Computed values

Formula, Space group, Case, experiment, Method, Result
Ge3TeSeS4, -, 2D sheet, -, HSE06@PBE, theoretical Eg^dir 1.152 eV
Ca3SiO, Imma, +2% uniaxial strain along [100], "unstrained Ca3SiO (Imma): band gap 0.87 eV (powder, diffuse reflectance)", evGW@r²SCAN, theoretical Eg^dir 0.894 eV
ZnCdMg2S4, #8, -, -, DFT (r2SCAN), theoretical Eg^dir 2.657 eV
Ga5P3Se3, Pmm2, -, -, BEEF-vdW, theoretical Eg^dir 0.540 eV
C8H12O4, P-1, at 4 GPa, -, DD-r²SCANH, theoretical Eg^dir 6.960 eV
layered hexagonal MoMgN2, -, +1% uniaxial deformation along [11-20], -, DFT-PBEsol, theoretical Eg^dir 1.556 eV
Y6MoO12, R-3, -, -, hybrid DFT (HSE06), theoretical Eg^dir 3.915 eV; hole effective mass (harmonic mean over directions) 2.145 m₀
SnAg2SrS3Se, #1, +1.5% uniaxial deformation along [010], -, revM06, theoretical Eg^dir 3.559 eV
C3H3ClN2O3, #11, -, -, RS-DDH, theoretical Eg^dir 6.224 eV
CuSr2LiO4, #123, in the unit cell of LiSr2AgO4, -, B3PW91, theoretical Eg^dir 2.471 eV
Ta3Bi4LiO14, #15, -, optical gap 3.5 eV, DFT (r2SCAN), theoretical Eg^dir 3.739 eV
BeCaSrP2, #36, -, -, hybrid DFT (HSE06), theoretical Eg^dir 1.765 eV